## trigonal ordered Sn0.25Si0.75 (11-20) (P3m1), 10.0 Å film with H-terminated surfaces
PBEsol results
IP: 4.5 eV

## InAlO3 (R3c), (11-20) surface, 10.2 Å film
revPBE+D3(BJ) results
IP: 6.4 eV

## rhombohedral ordered Ge0.75Si0.25 (11-20) (R3m), 9.8 Å film with H-terminated surfaces
PBEsol+D3(BJ)-ATM results
IP: 4.3 eV

## zinc-blende aluminum antimonide (1 1 0), thickness t = 4.4 Å
PBE results
IP: 5.1 eV
measured: ionisation energy = 5.22 eV ((110) face)

## cubic cesium sodium indium chloride (1 1 0) (Fm-3m), thickness t = 11.1 Å
r2SCAN results
IP: 7.1 eV

## beta-silicon nitride (0001) (P6_3/m), thickness t = 4.4 Å
r2SCAN results
IP: 6.0 eV

## monoclinic ordered Zr0.5Ti0.5O2 (1 0 0) (C2/m), thickness t = 5.1 Å
PBE+U results
IP: 5.5 eV

## rhombohedral PbSnSeTe (11-20) (R3m), thickness t = 4.4 Å
PBE results
IP: 4.6 eV

## wurtzite MgTe (P63mc), (10-10) surface, 4.0 Å film
LDA results
IP: 6.0 eV

## orthorhombic zinc germanium nitride (0 1 0) (Pna2_1), thickness t = 16.2 Å
HSE06@PBE results
IP: 7.0 eV

## rhombohedral ordered AlP0.5As0.5 (11-20) (R3m), thickness t = 9.9 Å
rev-vdW-DF2 results
IP: 5.7 eV

## ordered Al0.5Ga0.5Se0.5S0.5, 2D sheet
HSE06 results
remark: doubtful
IP: 6.5 eV

## orthorhombic ordered Ga0.5Al0.5As (1 0 0) (Pmn2_1), thickness t = 6.1 Å
HSE06@PBE results
IP: 5.6 eV

## trigonal ordered In0.5Ga0.25Al0.25N (11-20) (P3m1), thickness t = 5.1 Å
LDA results
IP: 5.5 eV

## α-cristobalite SiO2 (P43212), (001) surface, 8.8 Å film
PBEsol results
IP: 8.1 eV
measured: SiO2 (amorphous): ionisation energy = 9.4 eV

## beta-NaFeO2-type magnesium silicon nitride (0 1 0), thickness t = 6.5 Å
LDA results
IP: 5.5 eV

## boron nitride, neutral vacancy on the B sublattice in a sheet, 32-atom simulation cell
LDA results
IP: 6.2 eV

## monoclinic MgSnO2 (0 1 0) (P2_1/m), thickness t = 3.6 Å
HSE06@PBE results
IP: 5.5 eV

## SnSiO4 (Pmn21), (100) surface, 9.0 Å film
HSE06@PBE results
IP: 7.7 eV

## tetragonal LAO (1 0 0) (I4/mcm), thickness t = 5.4 Å
WC results
IP: 5.6 eV

## orthorhombic ordered In0.8Ga0.2P (1 0 0) (Imm2), thickness t = 4.1 Å
HSE06@PBE results
IP: 5.8 eV

## BaCaGa4P4 (P-3m1), (11-20) surface, 7.9 Å film
r2SCAN results
IP: 3.4 eV

## monoclinic Mg2ZnCl6 (C2/m), 2D sheet, 1-layer slab
PBE+D3(BJ) results
IP: 7.9 eV

## beta-gallium nitride (1 1 0), thickness t = 11.1 Å
LDA results
IP: 6.1 eV
measured: GaN (P63mc): ionisation energy = 7.5 eV (p-type; sum of electron affinity and band gap)

## alpha-germanium selenide, 2D sheet, 2-layer-thick film
LDA results
IP: 4.8 eV
measured: GeSe (orthorhombic layered, Pnma): ionisation energy = 5.48 eV (XPS)

## Al3Se2S, sheet
PBEsol+D3(BJ) results
IP: 5.9 eV

## orthorhombic SnSi2Ge3 (0 1 0) (Imm2), 12.1 Å film with H-terminated surfaces
HSE06@PBE results
IP: 4.5 eV

## orthorhombic Cs4PF (1 0 0) (Pmn2_1), thickness t = 5.7 Å
WC results
IP: 0.5 eV

## Sn4S5Se3, sheet
HSE06 results
remark: doubtful
IP: 6.6 eV

## rhombohedral ordered ZnS0.6Se0.4 (11-20) (R3m), thickness t = 7.9 Å
RPBE results
IP: 6.0 eV

## Sb2SeTe2, S substituting for Se in a sheet, 1 in 7
PBE results
remark: doubtful
IP: 5.0 eV

## β-indium monoselenide, 2D sheet, 1-layer slab
PBE+D3(BJ) results
IP: 6.0 eV